DFT results

Calculations on Y substituting for In in orthorhombic LaInO3 (Pnma) (1 in 8) with DD-PBE0+SOC yield a calculated widest gap near the Fermi level of 5.133 eV and a calculated gap between filled and empty levels of 5.133 eV.
With MVS, we obtain for a neutral nitrogen vacancy (V_N) (site 1 of 5) in ordered Ga0.4Al0.6N (#160) (40 atoms per supercell) a calculated widest gap near the Fermi level of 2.463 eV and a calculated gap between filled and empty levels of 0.000 eV. Experimentally, Ga0.4Al0.6N (alloy, P63mc) has a band gap of 5.0 eV (film, 10 K, band-edge photoluminescence peak).
Calculations on lead on the germanium site (Pb_Ge) (site 2 of 2) in ordered La4Si0.5Ge2.5 (#82) (site fraction 1/10) with DFT-LDA yield a density of states within about 0.4 eV of the Fermi level of 0.592 states/eV per atom.
With DFT (PBEsol), we obtain for phosphorus on the nitrogen site (P_N) in Sr2RhPtN (#123) (site fraction 1/6) a density of states within about 0.4 eV of the Fermi level of 0.427 states/eV per atom.
With rVV10, we obtain for the (110) surface of rock-salt SrS (Fm-3m) (10.6 Å film) an ionization potential of 4.18 eV.
With r2SCAN meta-GGA, we obtain for the Ti3ZnAl2 (110) surface (#123) (7.9 Å thin film) a surface energy of 1.82 J/m².
Calculations on the (11-20) surface of Sc3S2 (R-3m) (5.3 Å film) with r2SCAN meta-GGA yield a work function of 2.99 eV.
Calculations on the Ga2AlBAs4 (010) surface (#8) (7.7 Å thin film) with optPBE-vdW (remark: doubtful: it includes the strain energy of another functional's geometry) yield a surface energy of 0.65 J/m².
Calculations on a neutral silicon-on-tungsten antisite (Si_W) in TiWSi (#62) (24 atoms per supercell) with r2SCAN meta-GGA yield a density of states within about 0.4 eV of the Fermi level of 0.440 states/eV per atom.
With HSE06 hybrid DFT, we obtain for the Ta4Co5 (100) surface (#139) (4.0 Å thin film) a work function of 3.72 eV.
With DFT (PBEsol), we obtain for SrNiAl2 (#160) an elastic Debye temperature of 354.5 K.
Calculations on Fe3Al5 (#123) with r²SCAN+rVV10 yield a volume of 12.2 Å³ per atom.
Calculations on bismuth on the arsenic site (Bi_As) (next to 4 Ga) in Ga4BAs5 (#82) (site fraction 1/15) with PET-OMAD-S (machine-learned potential) yield a substitution energy of 1.32 eV.
Calculations on La2Ir3CuP4 (#21) with r2SCAN meta-GGA yield a density of states within about 0.4 eV of the Fermi level of 0.412 states/eV per atom.
With r2SCAN meta-GGA, we obtain for a neutral As vacancy (next to 4 Ga) in Ga3BNAs3 (P1) (32-atom cell, from the pure elements) a defect formation energy of 1.30 eV.
Calculations on the (100) surface of YRhAu2 (I-4m2) (6.2 Å film) with DFT-LDA yield a work function of 3.87 eV.
With HSE06 hybrid DFT, we obtain for iodine on the tellurium site (I_Te) in Ga4SnSb2Te (#121) (site fraction 1/4) (remark: doubtful) a substitution energy of 1.29 eV.
Calculations on aluminum on the nickel site (Al_Ni) in ZrNi2Si2 (#139) (site fraction 1/10) with r²SCAN+rVV10 yield a density of states within about 0.4 eV of the Fermi level of 0.451 states/eV per atom.
With r2SCAN meta-GGA, we obtain for a neutral N vacancy (6-fold site) in Mg3TiTa3N8 (R-3m) (30-atom cell, from the pure elements) a defect formation energy of 3.93 eV.
Calculations on tellurium on the selenium site (Te_Se) in a sheet of Mg2SeI2 (site fraction 1/9) with r2SCAN meta-GGA yield a lattice constant a of 4.059 Å, a height between the outermost atoms of 6.598 Å, a mean distance from the doped site to its 6 nearest neighbours of 2.917 Å and a change in area per atom of 0.891 %.
With r2SCAN meta-GGA, we obtain for a neutral nickel-on-ruthenium antisite (Ni_Ru) in Ru2CoNi (#187) (36 atoms per supercell) a mean outward shift of the defect site's first shell of neighbours of -0.012 Å and a largest shift of a host atom of 0.023 Å.
With PET-OMat-S (machine-learned potential), we obtain for W3Mo2Ni (#38) an energy of formation of 0.13 eV per atom.
With r²SCAN+rVV10, we obtain for the Fr2VOF5 (100) surface (#107) (9.5 Å thin film) (remark: doubtful: it includes the strain energy of another functional's geometry) a surface energy of 0.21 J/m².
With MVS, we obtain for the stannous sulfide (001) surface (#129) (11.5 Å thin film) an ionization potential of 4.70 eV. In experiments on SnS (Pnma), the ionisation energy is 4.71 eV (single crystal, 300 K, XPS).
Calculations on zinc tin trioxide (#30) with DFT (PBEsol) yield a mean electron mass of 0.17 electron masses.
Calculations on the Au2SnSb (11-20) surface (#160) (4.1 Å thin film) with MACE-MPA-0 (machine-learned potential) yield a surface energy of 0.37 J/m².
Calculations on a neutral arsenic vacancy (V_As) (site 1 of 2) in ordered NbAs0.25P0.75 (#25) (32 atoms per supercell) with AM05 yield a calculated gap between filled and empty levels of 0.000 eV.
Calculations on Sr2PtZn (#11) with DFT (PBEsol) (remark: without LO-TO splitting) yield a top optical phonon of 171 cm⁻¹.
Calculations on Hf3N (#182) with optPBE-vdW (remark: doubtful: it includes the strain energy of another functional's geometry) yield an energy of formation of -1.01 eV per atom.
Calculations on Sn substituting for Ge in Mg2Ir5B2Ge (P4/mbm) (1 in 4) with HSE06 hybrid DFT yield a density of states within about 0.4 eV of the Fermi level of 0.112 states/eV per atom.
Calculations on Cd substituting for In (site 1 of 2) in PtPd12In3 (P4/mmm) (1 in 6) with r2SCAN meta-GGA yield a lattice constant a of 3.960 Å, a lattice constant c of 16.01 Å, a mean distance from the doped site to its 12 nearest neighbours of 2.829 Å and a change in volume per atom of -0.064 %.
With MACE-MPA-0 (machine-learned potential), we obtain for Sc6Zn2Cd3Si (#38) a shear modulus (Hill average) of 28.09 GPa, a Young's modulus (Hill average) of 73.46 GPa, a highest zone-centre vibration of the computed cell of 245.0 cm⁻¹, an energy of mixing from Sc6Zn5Si and Sc6Cd5Si in the Cmmm structure of 21.16 meV/atom, a Poisson's ratio (Hill average) of 0.307 and a longitudinal speed of sound in a polycrystal of 4.395 km/s.